DFT results

| Crystal | Space group | System | Functional | Remark | Result | lab value |
|---|---|---|---|---|---|---|
| Ni$_7$FeB$_4$ | Cmm2 | sheared by +3% between the [001] and [010] axes | OFR2 | - | total magnetic moment per atom 0.18 Bohr magnetons per atom | - |
| CH3I | P21/c | - | PET-OMat-S+D3(BJ) (machine-learned potential) | doubtful: it relaxed to a cell whose proportions differ from the given one's by over 8% | volume 16.2 A^3/atom | - |
| PtAsS | P2$_1$3 | - | HSE06 | - | volume 17.6 A^3/atom | - |
| 3C-silicon carbide | F$\bar{4}$3m | +2% biaxial strain parallel to (111) | GLLB-SC | - | hole effective mass (harmonic mean over directions) 0.614 m_e | unstrained SiC (3C, F-43m): hole mass 0.45 m_e |
| Au3Mg | I4/mmm | +1% uniaxial strain along [001] | MACE-MPA-0 (machine-learned potential) | - | volume 17.9 A^3/atom | unstrained Au3Mg (Cmcm): volume 16.92 Å³/atom (diffraction) |
| Cr$_3$Te$_2$Se$_2$ | C2/m | without spin polarization | OFR2 | - | density of states N(E) averaged over approximately E$_F$ ± 0.4 eV 1.138 states/eV per atom | - |
| Ga$_2$Ni$_4$La$_3$ | C2/m | +1.6% biaxial strain parallel to (100) | PBEsol | - | volume 19.1 A^3/atom | unstrained Ga2Ni4La3 (C2/m): volume 19.89 Å³/atom (diffraction) |
| TiCoScSi$_2$ | C2/m | - | MS-B86bl | doubtful: it includes the strain energy of another functional's geometry | enthalpy of formation -0.74 eV per atom | - |